Ga2AlSb3 (space group P3m1), +2% biaxial strain in the (10-10) plane
functional: HSEsol
calculated energy band gap: 0.67 eV

berndtite (SnS₂) (space group P-3m1, trigonal), +2% biaxial strain parallel to (0001)
functional: HSE06@PBE
calculated energy band gap: 1.81 eV
experiment: SnS2 (P-3m1): band gap 2.22 eV (single crystal, n-type, grown by chlorine vapor transport)

B6N3AsP2 (space group Cm)
functional: PBEsol
calculated energy band gap: 0.00 eV

TiSnTe4 (space group Imma)
functional: PBEsol
calculated energy band gap: 0.00 eV

rhombohedral Sc₂InGaO₆ (space group R3, rhombohedral)
functional: HSE06
calculated energy band gap: 4.63 eV

cubic BaZrO₃ (space group Pm-3m, cubic), +2.4% strain along the [111] axis, no transverse cell relaxation
functional: GW (G0W0 from PBEsol)
calculated energy band gap: 4.62 eV
experiment: unstrained BaZrO3 (cubic perovskite, Pm-3m): band gap 5.33 eV

AgCuNiSn (space group R3m), at 20 GPa
functional: LDA
calculated energy band gap: 0.00 eV

trigonal ordered MoS₀.₅Se₁.₅ (space group P-3m1, trigonal), ordered P-3m1 structure with 20% unlike-atom pairs
functional: GFN1-xTB (tight binding)
remark: doubtful: it relaxed to a cell whose proportions differ from the given one's by over 8%
calculated energy band gap: 0.31 eV

tetragonal TaW₂ (space group I4/mmm, tetragonal)
functional: SCAN
calculated energy band gap: 0.00 eV

zinc-blende GaP (space group F-43m, cubic)
functional: GW (G0W0 from PBE)
calculated energy band gap: 2.23 eV
experiment: band gap 2.27 eV

trigonal In₃GaTeSe₃ (space group P3m1, trigonal), at 2 GPa
functional: HSE06@PBE
calculated energy band gap: 0.73 eV

tetragonal ordered AlAs₀.₅Sb₀.₅ (space group P-4m2, tetragonal)
functional: GW (G0W0 from LDA)
calculated energy band gap: 1.09 eV

wurtzite AlP (space group P63mc), -1.2% biaxial strain in the (11-20) plane
functional: PBE0@PBE
calculated energy band gap: 3.08 eV
experiment: unstrained AlP (F-43m): band gap 2.45 eV (300 K, indirect)

tetragonal YGaO₃ (space group I4/mcm, tetragonal), at 9 GPa
functional: PBE
calculated energy band gap: 3.51 eV

NiV2O6 (space group P-1)
functional: vdW-DF-C09
calculated energy band gap: 0.57 eV

BaSrZr2O6 (space group Amm2)
functional: PBE0@PBE
calculated energy band gap: 5.87 eV

rhombohedral AuSbO₂ (space group R-3m, rhombohedral)
functional: PBE
calculated energy band gap: 0.00 eV

monoclinic AlPS₂Te₂ (space group C2, monoclinic)
functional: GW (G0W0 from PBE)
calculated energy band gap: 1.41 eV

rhombohedral Bi₂Se₃ (space group R-3m, rhombohedral)
functional: LDA
remark: doubtful: the gap is so narrow that the bands may be crossed or inverted
calculated energy band gap: 0.03 eV
experiment: band gap 0.27 eV (tetradymite, 298 K)

tetragonal Cr₆RuPdN₂ (space group P4/mmm, tetragonal)
functional: PBEsol
calculated energy band gap: 0.00 eV

trigonal ZrSiC₂ (space group P3m1, trigonal), ordered P3m1 structure with 38% unlike-atom pairs
functional: HSE06@PBE
calculated energy band gap: 1.09 eV

NaBiHf2O6 (space group P4mm)
functional: PBEsol
calculated energy band gap: 2.59 eV

hexagonal ordered W₀.₅Mo₀.₅S₂ (space group P-6m2, hexagonal), +2% uniaxial strain parallel to [1-100]
functional: GW (G0W0 from PBE)
calculated energy band gap: 1.27 eV
experiment: unstrained W0.5Mo0.5S2 (alloy, P63/mmc): band gap 1.4 eV (photoluminescence at ambient conditions)

orthorhombic Li₂HOCl (space group Pnma, orthorhombic), +2.4% biaxial strain parallel to (001)
functional: HSE06@PBE
calculated energy band gap: 6.88 eV

hexagonal ordered Ge₁.₅Si₁.₅N₄ (space group P-6, hexagonal)
functional: LAK
calculated energy band gap: 4.19 eV

hexagonal WMo₆C₇ (space group P-6m2, hexagonal)
functional: rev-vdW-DF2
calculated energy band gap: 0.00 eV

cubic LiCuBi (space group F-43m, cubic)
functional: vdW-DF-cx
calculated energy band gap: 0.00 eV

hexagonal PbSe (space group P6₃/mmc, hexagonal)
functional: rev-vdW-DF2
calculated energy band gap: 1.13 eV
experiment: PbSe (Fm-3m): band gap 0.28 eV (300 K, direct)

monoclinic ordered Si₀.₅Ge₂.₅N₄ (space group Pm, monoclinic), +1.5% (001) biaxial strain, out-of-plane dimension fixed
functional: r²SCAN
calculated energy band gap: 2.69 eV

monoclinic Mg₃Cd₄HgSe₈ (space group Pm, monoclinic)
functional: GLLB-SC
calculated energy band gap: 1.94 eV

ilmenite-type LiNbO₃ (space group R-3, rhombohedral), -0.75% biaxial strain parallel to (0001)
functional: HSE06@PBE
calculated energy band gap: 5.87 eV
experiment: unstrained LiNbO3 (trigonal, R3c): band gap 4.0 eV

monoclinic ordered Al₀.₅In₀.₅N (space group Pm, monoclinic)
functional: PBE
calculated energy band gap: 1.71 eV
experiment: Al0.5In0.5N (alloy, wurtzite, P63mc): optical gap 2.56 eV (film, sputtered on sapphire, degenerate n-type 10^20-10^21 cm-3, Burstein-Moss shifted)